Ca2PbF6 (space group Immm, #71) by hybrid DFT (HSE06) → static relative permittivity 13.1
ordered Ba0.5Sr0.5O (space group R-3m, #166) by DFT (r2SCAN) → V/N 19.2 Å^3/atom
thorium dicarbide (ThC2) (space group P3121, #152) by DFT (PBEsol) → formation enthalpy -0.23 eV/atom [expt.: ThC2 (monoclinic, C2/c): formation enthalpy -117.2 kJ/mol (298 K)]
SnBrF (space group Pnma) by r2SCAN+rVV10 → V/N 27.0 Å^3/atom
LN-type zinc metatitanate by DFT (r2SCAN) → ε_∞ 5.52, lowest zone-centre optical mode frequency 127 cm-1, ω_max(Γ) with LO–TO splitting 790 cm-1
γ-Ge3N4 (space group Fd-3m) by an independent-particle absorption spectrum (r2SCAN, shifted to HSE06's gap) → Δn at 589 nm 0.000, n at 589 nm 2.47, calculated absorption onset relative to the band gap 0.51 eV [expt.: refractive index 2.4 (Brillouin scattering combined with laser ultrasonics)]
Al(SeH)Se (space group Pm, #6) by r2SCAN+D4 → ρ 3.47 g/cm^3, energy above the lowest-energy combination of other phases 8 meV atom⁻¹
CaZn2Si2 (space group I4/mmm, #139) by DFT (PBEsol) → full-QHA α_V/3 at 300 K (PBEsol) 17.4 10⁻⁶/K, PBEsol thermal expansion mode cancellation ratio −α_neg/α_pos at 300 K 0.0 %
Ti2NbSb (space group Ama2, #40) by DFT (r2SCAN) → maximum magnetic moment on an individual atom 0.70 μB, J_s 0.27 T, magnitude of the spin polarisation P at the Fermi energy 19 %, energy gain of the FM state over the most stable alternative spin configuration 10 meV per magnetic atom
Zr7Ga (space group C2/c, #15) by DFT (r2SCAN) → ρ 6.64 g/cm^3, energy above the lowest-energy combination of other phases 81 meV atom⁻¹, cohesive energy 5.45 eV/atom, electronic DOS g(E_F) 0.98 per eV per atom
K3AsO4 (space group Pnma, #62) by DFT (r2SCAN) → net magnetization 0.00 μB per atom
ordered PbZr0.5Ti0.5O3 (space group P4mm, #99) by DFT (r2SCAN) → formation enthalpy -2.62 eV/atom
HoCuSnCl6 (space group R-3, #148) by r2SCAN, of the electrons alone, at long wavelengths → index of refraction (n) 1.837, birefringence 0.218
ZrNi2Pt (space group Cmcm, #63) by DFT (r2SCAN) → formation enthalpy -0.71 eV/atom
dialuminum tritelluride (Al2Te3) (space group Imm2, #44) by DFT (r2SCAN) → ρ 4.42 g/cm^3, energy above the lowest-energy combination of other phases 17 meV atom⁻¹, cohesive energy 3.34 eV/atom [expt.: Al2Te3 (hexagonal): density 4.5 g/cm³ (298 K); Al2Te3 (phase not stated): cohesive energy 3.36 eV per atom (heats of formation)]
KNa3BaP2 (space group R3m, #160) by r2SCAN+rVV10 → net magnetization 0.00 μB per atom
Ra3Au2 (space group P4/mbm, #127) by DFT (r2SCAN) → formation enthalpy -0.57 eV/atom
titanium(IV) oxyhydroxide (TiO(OH)2) (space group Ima2, #46) by a switching path (energies and Berry phases in r2SCAN+D4) → ideal switching field 5.8 MV/cm
LiBaRhF6 (space group P312, #149) by DFT (r2SCAN) → formation enthalpy -2.93 eV/atom
NbSBr2 (space group C2, #5) by r2SCAN+D4, averaged at 300 K → average hole effective mass 28.23 m0
CdIn2Cl6 (space group P312, #149) by hybrid DFT (HSE06) → calculated smallest valence-to-conduction band separation at the same k-point 3.16 eV
RbKPdP2 (space group Cmcm, #63) by DFT (r2SCAN) → V/N 27.1 Å^3/atom
ordered GeSe0.5S0.5 (space group R3m, #160) by optB86b-vdW → net magnetization 0.00 μB per atom
CaPt2Ga7 (space group I4/mmm) by DFT (r2SCAN) → integrated solar absorptance A_sol of an optically flat surface 31 %, plasmonic figure of merit −ε′/ε″ at 633 nm 0.49, reflectance R at λ = 633 nm 65 %, daylight transmittance at a film thickness of 10 nm 21 %